optB86b-vdW run on CdInAlO4 (space group Imma) finished: electron effective mass = 0.21 m_e
DFT-PBEsol run on palmierite-type Sr3P2O8 finished: volume = 12.6 Å³/atom [observed: volume = 12.76 Å³/atom (diffraction)]
CHGNet 0.3.0 (machine-learned potential) run on Bi2O2S (space group No. 139) finished: elastic constant C11 = 144.7 GPa, elastic constant C12 = 109.3 GPa, elastic constant C13 = 68.33 GPa, elastic constant C33 = 113.5 GPa, elastic constant C44 = -27.22 GPa
B3LYP run on ordered Ge0.625Si0.375 (space group No. 8), -3% uniaxial strain along [010] finished: theoretical smallest direct gap = 1.125 eV
DFT-r2SCAN run on CaTi2O5 (space group Cmcm) finished: formation energy = -3.33 eV/atom
PET-OMat-S (machine-learned potential) run on Co2NiPt (space group No. 12) finished: shear modulus (Hill average) = 95.27 GPa, Young's modulus (Hill average) = 244.4 GPa, Poisson's ratio (Hill average) = 0.282, longitudinal speed of sound in a polycrystal = 4.991 km/s, transverse speed of sound in a polycrystal = 2.748 km/s, elastic Debye temperature = 395.8 K
DFT-PBEsol run on BiInAu10 (space group No. 5) finished: lattice constant a = 10.11 Å, lattice constant b = 5.031 Å, lattice constant c = 9.106 Å, density = 17.27 g/cm³, mean distance to the nearest neighbour = 2.876 Å, β of the conventional cell = 107.8 °
DFT-PBE run on SnTiBa2O6 (space group No. 123), at 9 GPa finished: volume = 13.1 Å³/atom
DFT-r2SCAN run on Cs2MgCoF6 (space group P4/mmm) finished: largest spin moment on one atom = 2.740 μB
DFT-PBE run on Co2Fe3Ti (space group No. 65) (remark: doubtful) finished: volume = 12.0 Å³/atom
DFT-PBE run on Sr3NiFe2O6 (space group P4/mmm) finished: density of states within about 0.4 eV of the Fermi level = 0.547 states/eV per atom, spin polarisation near the Fermi level = -57.54 %, largest spin moment on one atom = 3.007 μB
r²SCAN+D3(BJ) run on ordered AlSe0.5S0.5 (space group No. 160) (remark: doubtful) finished: lattice constant c = 24.18 Å
DFT-PBE run on ordered GeS0.6Te0.4 (space group No. 139) finished: volume = 23.5 Å³/atom
DFT-PBEsol run on Ag3AsSe3 (space group No. 161) finished: electron effective mass = 0.38 m_e
DFT-PBEsol run on YSc2N3 (space group P-3m1) finished: bulk modulus = 194 GPa
PBE+D3(BJ) run on YLiNCl (space group No. 160) finished: lowest optical phonon at the zone centre (negative if imaginary) = 124.6 cm⁻¹
DFT (LDA) run on TaVO4 (space group No. 119), spins ferromagnetic finished: magnetic moment = 0.32 μB/atom
DFT-PBEsol run on Pb3Sn3Si2 (space group No. 156) finished: density = 6.568 g/cm³, mean distance to the nearest neighbour = 2.693 Å, lattice constant a = 4.491 Å, lattice constant c = 14.96 Å, mean distance from the Pb site to its 4 nearest neighbours = 2.824 Å
DFT-HSE06 run on ScBAl2N4 (space group No. 6) finished: theoretical smallest direct gap = 3.950 eV
DFT (LDA) run on InAuSb2 (space group R3m) finished: density of states within about 0.2 eV of the Fermi level = 0.600 states/eV per atom, mean Fermi velocity = 6.364 10⁵ m/s
DFT-PBEsol run on Li2BaS2 (space group No. 164) finished: static dielectric constant = 10.5
DFT-PBE run on ordered LiAlSi0.5Ge1.5O6 (space group No. 1), +0.8% uniaxial strain along [100] finished: volume = 10.8 Å³/atom
DFT (LDA) run on WC-type NbN finished: density of states within about 0.2 eV of the Fermi level = 0.120 states/eV per atom
CHGNet 0.3.0 (machine-learned potential) run on PbZnCl6, freestanding sheet finished: lowest optical phonon at the zone centre (negative if imaginary) = 55.66 cm⁻¹